Computed values

GeS2 (I-42d) by HSE06 -> computed direct gap E<sub>g</sub>,dir 3.980 eV
Ba<sub>2</sub>STe (No. 123) by MS0 -> computed direct gap E<sub>g</sub>,dir 2.253 eV
SrAl<sub>2</sub>TiO<sub>6</sub> (No. 148) by DD-r2SCANH -> computed direct gap E<sub>g</sub>,dir 6.803 eV
cubic perovskite BaZrO<sub>3</sub> by HSE06 -> computed direct gap E<sub>g</sub>,dir 4.987 eV; vs observed: smallest direct gap 4.89 eV (cubic perovskite, UV-visible transmittance)
Hf<sub>2</sub>SnGeO<sub>8</sub> (No. 21) by GW (G0W0 from PBEsol) -> computed direct gap E<sub>g</sub>,dir 4.904 eV
Mg2SeTe (R-3m) by LAK -> computed direct gap E<sub>g</sub>,dir 1.950 eV
Hg<sub>2</sub>Te<sub>2</sub>Se<sub>3</sub>S (No. 8), biaxial ε<sub>∥</sub> = -1.5%, (001) plane by LDA -> computed direct gap E<sub>g</sub>,dir 0.532 eV
InAlBP<sub>3</sub> (No. 8), ε_[010] = +1.2%, uniaxial by HSE06 -> computed direct gap E<sub>g</sub>,dir 1.453 eV
GaAlAsSb (No. 156) by HSE06 -> computed direct gap E<sub>g</sub>,dir 0.467 eV
AcKSe<sub>2</sub> (No. 166), biaxial ε<sub>∥</sub> = -1%, (0001) plane by RS-DDH -> computed direct gap E<sub>g</sub>,dir 4.066 eV
CdHg2MgTe4 (I-4) by HSE06 -> computed direct gap E<sub>g</sub>,dir 1.153 eV, hole conductivity effective mass (directional harmonic mean) 0.198 m_e
GaAl<sub>2</sub>P<sub>2</sub>As (No. 119), ε_[110] = +4.5%, uniaxial by HSE06 -> computed direct gap E<sub>g</sub>,dir 2.265 eV
NaMg<sub>3</sub>ZnPAs<sub>2</sub> (No. 25) by LAK -> computed direct gap E<sub>g</sub>,dir 1.683 eV
CaWO4 (P2/c) by PBEsol -> computed direct gap E<sub>g</sub>,dir 3.631 eV
CaGaPO (No. 156) by mBEEF -> computed direct gap E<sub>g</sub>,dir 3.083 eV
α-SnSe, ε_[100] = +0.8%, uniaxial by HSE06 -> computed direct gap E<sub>g</sub>,dir 1.347 eV; vs observed: unstrained SnSe (orthorhombic layered Pmcn, Pnma): smallest direct gap 1.05 eV (300 K, polarised white-light reflection/transmission)
Pb<sub>2</sub>CdSn<sub>2</sub>S<sub>5</sub> (No. 166), biaxial ε<sub>∥</sub> = +0.75%, (0001) plane by HSE06 -> computed direct gap E<sub>g</sub>,dir 0.670 eV
LiIrSe2 (R-3m) by WC -> computed direct gap E<sub>g</sub>,dir 0.785 eV
PdSeO<sub>4</sub> (No. 15), using the PdSO<sub>4</sub> cell parameters by DSH -> computed direct gap E<sub>g</sub>,dir 5.375 eV
CaSr<sub>3</sub>S<sub>4</sub> (No. 123) by r2SCAN -> computed direct gap E<sub>g</sub>,dir 2.883 eV
AlBNP (P3m1) by vdW-DF3-opt2 -> computed direct gap E<sub>g</sub>,dir 1.335 eV
Cd<sub>3</sub>HgS<sub>2</sub>Se<sub>2</sub> (No. 160), strained +2.25% in shear between [0001] and [11-20] by HSE06 -> computed direct gap E<sub>g</sub>,dir 0.977 eV, E(ε) − E(0) 0.647 meV/atom, tangential stress 0.337 GPa
Fr2AsIBr4 (I4mm), on the lattice of Fr2PIBr4 by MS0 -> computed direct gap E<sub>g</sub>,dir 2.829 eV
scheelite LuVO<sub>4</sub>, biaxial ε<sub>∥</sub> = -2.4%, (110) plane by TPSSh -> computed direct gap E<sub>g</sub>,dir 3.435 eV; vs observed: unstrained LuVO4 (I41/amd): band gap 3.79 eV (normal-incidence reflectance maximum)
15R-ZnS (R3m), +1.5% biaxial strain in the (0001) plane by HSEsol (remark: doubtful: a label or description may not fit the structure that was computed) -> computed direct gap E<sub>g</sub>,dir 3.181 eV; vs observed: unstrained ZnS (cubic, F-43m): band gap 3.68 eV (298 K)
zinc blende SiGe (No. 216), ε_[110] = +1.5%, uniaxial by DD-r2SCANH -> computed direct gap E<sub>g</sub>,dir 2.282 eV
Cs<sub>2</sub>TeO<sub>4</sub> (No. 139) by HSE06 -> computed direct gap E<sub>g</sub>,dir 3.668 eV, hole conductivity effective mass (directional harmonic mean) 1.627 m_e, VRH shear modulus G 22.88 GPa, modulus of elasticity (Hill average) 53.11 GPa, single-crystal elastic constant C11 148.8 GPa, single-crystal elastic constant C12 16.74 GPa
Ba<sub>2</sub>Ga<sub>2</sub>TaNbO<sub>10</sub> (No. 2), +2.4% biaxial strain in (001), no Poisson relaxation by r2SCAN+SOC -> computed direct gap E<sub>g</sub>,dir 3.584 eV
InAl3P4 (P-43m) by HSE06 -> computed direct gap E<sub>g</sub>,dir 2.428 eV
BaNb<sub>2</sub>O<sub>6</sub> (No. 123) by HSE06 -> computed direct gap E<sub>g</sub>,dir 3.263 eV; vs observed: BaNb2O6 (C2221): band gap 3.77 eV (powder, diffuse reflectance)
hexagonal diamond Si, biaxial ε<sub>∥</sub> = +1.5%, (10-10) plane by LDA -> computed direct gap E<sub>g</sub>,dir 0.867 eV; vs observed: unstrained Si (Fd-3m): smallest direct gap 3.4 eV (298 K, at Γ)
Sn<sub>5</sub>STe<sub>4</sub> (No. 166) by M08-HX (remark: doubtful) -> computed direct gap E<sub>g</sub>,dir 1.964 eV